Simulation summary

[r²SCAN] tetragonal SrTa2Nb2O6 in P4/mmm, tantalum-site titanium (Ti_Ta), site fraction 1/6: a = 4.150 Å, c-axis lattice parameter = 8.069 Å, mean distance between the dopant and its 5 nearest neighbours = 2.051 Å, per-atom volume change ΔV/V_0 = -0.612 %
[r²SCAN] La6RhP2S3 in C2/m, neutral P vacancy, 36-atom cell: D(E) averaged from about 0.4 eV below to about 0.4 eV above E_F = 0.563 states/eV per atom
[HSE06] tetragonal AgCu2SnSe4 in I-42m, neutral selenium vacancy (V_Se), periodic cell with 32 atoms (remark: doubtful: the run may have ended in a false, metastable or unconverged electronic or spin state): D(E) averaged from about 0.4 eV below to about 0.4 eV above E_F = 0.426 states/eV per atom
[optB86b-vdW] hexagonal RhAl3 in P6_3/mmc: D(E) averaged from about 0.2 eV below to about 0.2 eV above E_F = 0.210 states/eV per atom
[HSE06] tetragonal Cu2ZnCl4 (101) in I-42m, 14.2 Å slab: calculated band gap = 3.38 eV
[HSE06] ZnO2 in Pa-3, Fe substituting for Zn, 6.25% Fe (remark: doubtful: the run may have ended in a false, metastable or unconverged electronic or spin state): calculated largest eigenvalue gap in the neighborhood of the Fermi level = 3.046 eV, calculated electronic gap between occupied and empty levels = 3.046 eV, net spin magnetization integrated over the cell = 2 Bohr magnetons, highest spin moment of any atom = 1.911 Bohr magnetons [measured: ZnO2 (Pa-3): band gap = 4.6 eV (nanostructure, optical absorption)]
[PBEsol] Sn8Ge4Pb3Si in Pm: mean interatomic distance between silicon and its 4 nearest neighbouring atoms = 2.667 Å, mean interatomic distance between lead and its 4 nearest neighbouring atoms = 2.846 Å
[r²SCAN] rhombohedral FeGa in R-3m, iron-site lead (Pb_Fe) (site 1 of 3), site fraction 1/13: D(E) averaged from about 0.4 eV below to about 0.4 eV above E_F = 0.494 states/eV per atom, spin polarization near the Fermi level = -38.20 %, net spin magnetization integrated over the cell = 28.51 Bohr magnetons, highest spin moment of any atom = 2.614 Bohr magnetons
[r²SCAN+D3(BJ)-ATM] monoclinic CaLa2ZrO6 (010) in P2_1/c, 6.0 Å slab: specific surface energy = 1.24 J/m^2
[PET-OMAD-S (machine-learned potential)] triclinic Sr3Tl6As4P2 in P-1: atomic volume = 28.7 Å3/atom
[optB86b-vdW] TiCu2 in P6/mmm, (10-10) surface, 3.6 Å film (remark: doubtful: it includes the strain energy of another functional's geometry): specific surface energy = 2.23 J/m^2
[LDA+SOC] CrAl12 in Im-3, (001) surface, 7.5 Å film (remark: doubtful: it includes the strain energy of another functional's geometry): specific surface energy = 1.34 J/m^2
[PBEsol] tetragonal RhCo8 in I4/mmm: net spin moment = 1.53 Bohr magnetons per atom
[r²SCAN] hexagonal Ti4GaC2S in P-6m2, gallium-site germanium (Ge_Ga), site fraction 1/4: a = 3.137 Å, c-axis lattice parameter = 12.21 Å, mean distance between the dopant and its 12 nearest neighbours = 2.969 Å, per-atom volume change ΔV/V_0 = -0.362 %
[PBEsol] scheelite-type strontium molybdate, molybdenum-site cerium (Ce_Mo), site fraction 1/4: net spin magnetization integrated over the cell = 2 Bohr magnetons, highest spin moment of any atom = 0.384 Bohr magnetons
[HSE06] orthorhombic CaAg2Sn2 in Fmmm: calculated band gap = 0.00 eV